Within LAK, C15 LaPt$_{2}$ is found to have a heat of formation of -1.1 eV per atom.

Experimentally, V5Ge3 (P63/mcm) has a volume of 14.23 Å³/atom (diffraction). Within LDA, tetragonal V$_{5}$Ge$_{3}$ (I4/mcm) is found to have an atomic volume of 13 Å³ per atom.

When Yb2Ti2O7 (Fd-3m) is measured, the volume is 11.48 Å³/atom (293 K, diffraction). Within r2SCAN0, Yb2Ti2O7 (Fd-3m) is found to have an atomic volume of 11 Å³ per atom.

Experimentally, Cd3P2 (P42/nmc) has a band gap of 0.5 eV (tetragonal, approximate value). alpha-Cd$_{3}$P$_{2}$ (r²SCAN-relaxed geometry) was studied in r2SCAN0, where its calculated direct band gap equals 1.52 eV.

Mn2Al3Si3O11(OH)3 (P21/m) was studied in revPBE+D3 (remark: D3 may have made this false), where its polycrystalline shear modulus G equals 79.0 GPa, its Young's modulus (isotropic average) equals 199 GPa, its isotropic transverse contraction ratio equals 0.259, its elastic stiffness c11 equals 224 GPa, its elastic stiffness c12 equals 89.2 GPa and its elastic stiffness c13 equals 81.3 GPa.

In the lab, LiFePO4 (Pnma) shows a saturation moment per atom of 0.6286 μB (orthorhombic olivine, single crystal, in a saturating field, 5 K, pulsed-field magnetization). triphylite (LiFePO$_{4}$) was studied in PBE0 (remark: in its own antiferromagnetic order), where its net magnetization equals 0.0 μB/atom.

Measurements on CuCl2 (C2/m) find a = 6.897, b = 3.296, c = 6.816 Å (monoclinic layered, 293 K, x-ray powder diffraction, on the paper's own axes). tolbachite (CuCl$_{2}$) was studied in revPBE+D3, where its a equals 6.760 angstrom, its unit cell dimension b equals 3.301 angstrom, its unit-cell parameter c equals 6.527 angstrom and its angle β between lattice vectors a and c equals 120.72 °.

Measurements on GdRh2Si2 (I4/mmm) find a = 4.042, c = 9.986 Å (ThCr2Si2-type tetragonal, powder X-ray diffraction). tetragonal GdRh$_{2}$Si$_{2}$ (I4/mmm) was studied in RPBE, where its a equals 4.098 angstrom and its unit-cell parameter c equals 10.124 angstrom.

Within BEEF-vdW, YbB6 (Pm-3m) is found to have an atomic volume of 10 Å³ per atom.

Experiment gives LaPO4 (P21/c) a static permittivity of 10.4 (polycrystal, microwave resonance). monazite LaPO$_{4}$ was studied in r2SCAN, where its static dielectric constant equals 12.

In the lab, BaHgS2 (Pmc21) shows a = 4.217, b = 14.409, c = 7.335 Å (296 K, diffraction, on the paper's own axes). orthorhombic BaHgS$_{2}$ (Pmc2$_{1}$) was studied in SCAN, where its a equals 4.238 angstrom, its unit cell dimension b equals 14.464 angstrom and its unit-cell parameter c equals 7.381 angstrom.

In the lab, KAl3(SO4)2(OH)6 (R-3m) shows a volume of 9.32 Å³/atom (diffraction). Within optB86b-vdW, rhombohedral KAl$_{3}$(SO$_{4}$)$_{2}$(OH)$_{6}$ (R$\bar{3}$m) is found to have an atomic volume of 9 Å³ per atom.